Computed values

Compound  Symmetry  Case  Theory  Atomic volume [Å3/atom]  experiment
Ba3TaSn2O9  No. 123  -  DFT-PBE  15.0  -
Cd2Hg2S3Se  No. 156  +2% biaxial strain parallel to (10-10)  Stillinger-Weber (force field)  26.3  -
GaAlSb2  R3m  +0.5% biaxial strain in the (0001) plane  DFT-PBE  30.4  -
AlSb (aluminium antimonide)  No. 216  -  DFT-PBE  30.1  volume = 28.86 Å³/atom (diffraction)
α-quartz silicon(IV) oxide  -  -1.5% biaxial strain parallel to (0001)  Vashishta (force field)  12.3  unstrained SiO2 (P3121): volume = 12.62 Å³/atom (diffraction)
Sn5SiGe6  P3m1  -1% biaxial strain in the (11-20) plane  SevenNet-0+D3(BJ) (machine-learned potential)  27.2  -
perovskite BaZrS3  Pnma  -  DFT-PBE  25.3  -
TlSe-type TlInS2  I4/mcm  -  DFT-r2SCAN  26.1  TlInS2 (P63/mmc): volume = 23.63 Å³/atom (diffraction)
rock-salt barium monoselenide  No. 225  pressurized to 0.5 GPa  PBE+D3(BJ)  35.4  BaSe (Fm-3m) at ambient pressure: volume = 35.94 Å³/atom (diffraction)
zinc-blende Si0.5Ge0.5  No. 216  pressurized to 4 GPa  GFN1-xTB (tight binding)  22.1  -
SnSi3CGe3  No. 8  +0.5% biaxial strain parallel to (100)  PET-OMat-S (machine-learned potential)  20.3  -
In2GaAl2P5  No. 8  -2% biaxial strain parallel to (001)  GFN1-xTB (tight binding)  22.8  -
ordered Cd0.5Zn0.5O  No. 115  -  r²SCAN+rVV10  13.8  -
Sb (elemental antimony)  No. 221  -  DFT-r2SCAN  29.5  volume = 31.55 Å³/atom (diffraction)
zinc-blende gallium monophosphide  No. 216  -  DFT-PBE  20.9  volume = 20.24 Å³/atom (diffraction)
Mg4HfTiO8  P2221  +0.8% biaxial strain in the (001) plane  SevenNet-0 (machine-learned potential)  11.6  -